Computed values

compound & space group & case & method & remark & result & lab value \\
\hline
monoclinic BaBi$_4$O$_{15}$Ti$_4$ & Cc, #9 & - & r2SCAN & - & magnetic moment 0.00 μB/atom & - \\
cinnabar HgTe & P3$_1$21, #152 & - & r²SCAN+rVV10 & - & theoretical E$_g$^dir 0.89 eV & HgTe (zincblende, F-43m): band gap 0.0 eV (298 K, zero-gap, direct) \\
tetragonal STi$_3$(001) surface & P4/nmm, #129 & - & PBEsol & - & surface energy 0.25 J/m^2 & - \\
trigonal Hf$_4$N(0001) surface & P-3m1, #164 & - & r2SCAN & - & electron work function 4.45 eV & - \\
tetragonal Sb$_5$SiTi$_{10}$ & I422, #97 & face: (0 0 1) & r2SCAN & - & area fraction of {001} facets in the Wulff shape 2 % & - \\
Fe2Pt6Be & Fm-3m & (311) surface & r2SCAN & - & surface energy 1.11 J/m^2 & - \\
triclinic F$_5$H$_2$O$_7$Y$_7$ & P-1, #2 & - & an estimate of Ce³⁺'s light (r²SCAN+U ΔSCF and a learned potential's force constants) & - & Ce(III) luminescence Stokes shift (est.) 0.32 eV; est. emission FWHM per band (Ce³⁺ doublet, 300 K) 288 meV & - \\
rhombohedral B$_{14}$Ca$_6$O$_{42}$TcZr$_7$ & R-3, #148 & - & r2SCAN & the magnetic order is undecided & largest atomic magnetic moment 1.26 μB; magnetization 0.04 T; energy change from FM to the most stable non-FM ordering 0.0 meV per magnetic atom & - \\